- HfSn2PtS8 [No. 156], neutral Sn monovacancy (site 1 of 2), supercell of 36 atoms: DFT-HSE06 computed largest E_g near the Fermi energy 0.752 eV, computed E_LUMO − E_HOMO 0.752 eV
- Ca2Sb2O7 [No. 227], neutral O monovacancy (next to 2 Sb), supercell of 44 atoms: r²SCAN0 computed largest E_g near the Fermi energy 2.728 eV, computed E_LUMO − E_HOMO 2.728 eV [lab value: undoped Ca2Sb2O7 (orthorhombic, Imma): band gap = 4.5 eV (powder, UV-vis diffuse reflectance)]
- AlN: TPSS electron band mass 0.29 m₀
- Hf2NbMoC4 [No. 160], (11-20) slab, 8.0 Å thick layer: MS0 computed E_g 0.0 eV
- CaMgAl [No. 12], neutral Al monovacancy, supercell of 36 atoms: DFT-HSE06 D(E) averaged from about 0.4 eV below to about 0.4 eV above E_F 0.437 states/eV per atom
- L12 Fe3Ga [Pm-3m], Nb substituting for Ga, 1 in 8: MS-PBEl (remark: doubtful: it includes the strain energy of another functional's geometry) substitutional energy 1.7 eV
- Mg4La2PtLi [No. 6]: DFT-r2SCAN cell parameter a 4.459 Å, unit-cell parameter b 8.398 Å, lattice parameter c 5.713 Å, volumetric mass density 4.864 g cm⁻³, mean nearest-neighbour distance 2.862 Å, mean bond length at the Mg site for 12-fold coordination 3.266 Å
- Ru5Rh4Pt [No. 6], neutral Ru monovacancy (site 4 of 5), relative to the pure elements, supercell of 40 atoms: DFT-PBEsol formation energy E_f 1.7 eV
- Sr3Mg3Ga8 [No. 12], neutral Mg-on-Sr antisite (site 1 of 2), supercell of 28 atoms: DFT-r2SCAN mean radial shift ⟨Δr⟩ of the defect's first neighbours (negative if inward) -0.034 Å, displacement d_max of the most displaced host atom 0.077 Å
- NiWO4 [No. 14], (001) slab, 10.0 Å thick layer: DFT-r2SCAN maximum atom-resolved spin moment 1.662 Bohr magnetons
- BaBi4O6Br2 [No. 139], substitutional Cl on the O site (next to 2 Bi), 1 out of 12: r²SCAN+D3(BJ)-ATM (remark: doubtful) D(E) averaged from about 0.4 eV below to about 0.4 eV above E_F 0.085 states/eV per atom
- LaFeO3 [No. 74], neutral Fe-on-La antisite, supercell of 40 atoms: DFT-HSE06 net magnetic moment of the simulation cell (spin only) 45 Bohr magnetons, maximum atom-resolved spin moment 4.179 Bohr magnetons
- Fe2P2O7 [No. 14], (010) slab, 9.8 Å thick layer: DFT-HSE06 CBM depth below vacuum 2.4 eV
- RhCo2 [P4/nmm], (101) surface, 10.0 Å film: SevenNet-l3i5 (machine-learned potential) specific surface energy 2.2 J m-2
- HfTiNbN3 [No. 156]: SevenNet-0 (machine-learned potential) lowest zone-center optical phonon frequency (negative if imaginary) 96.28 cm⁻¹
- LiEuPSe4 [No. 40], substitutional As on the P site, dopant: As, 25%: LDA+U D(E) averaged from about 0.4 eV below to about 0.4 eV above E_F 0.373 states/eV per atom, spin polarization ratio near the Fermi energy 91.61 %, net magnetic moment of the simulation cell (spin only) 27.99 Bohr magnetons, maximum atom-resolved spin moment 6.744 Bohr magnetons